Calculations on natrite (Na2CO3) ((010) in-plane biaxial strain of +2%, no out-of-plane cell relaxation) with PBEsol yield a ΔE vs. the undeformed cell of 2.260 meV atom⁻¹ and a ⟨σ_∥⟩ (tension positive) of 1.840 GPa.
With MACE-MPA-0 (machine-learned potential), we obtain for Pd2Ni3 in No. 166 a cell volume per atom of 12.9 Å3/atom.
Calculations on L11 CoPt in No. 166 (-3% uniaxial deformation along [0001]) with PBEsol yield a net magnetic moment μ of 1.05 Bohr magnetons per atom. Experimentally, unstrained CoPt (tetragonal, P4/mmm) has a saturation moment per atom of 1.18 μB (low temperature).
With PBE, we obtain for CSi3 in P-4m2 a D(E) averaged from about 0.2 eV below to about 0.2 eV above E_F of 0.089 states/eV per atom.
With vdW-DF-C09, we obtain for NbAs2 in No. 12 (remark: doubtful) a D(E) averaged from about 0.2 eV below to about 0.2 eV above E_F of 0.091 states/eV per atom.
Calculations on LaZn5 in No. 191 with PBE yield a cell volume per atom of 18.6 Å3/atom. As measured, it has a volume of 18.36 Å³/atom (296 K, diffraction).
With PET-OMat-S (machine-learned potential), we obtain for AuCu3-type YIn3 (remark: without LO-TO splitting) a highest phonon wavenumber at q = 0 (without LO–TO splitting) of 153 cm-1.
With AM05, we obtain for antifluorite K2O in No. 225 (-0.8% uniaxial deformation along [111]) a theoretical direct gap E_g,dir of 2.563 eV.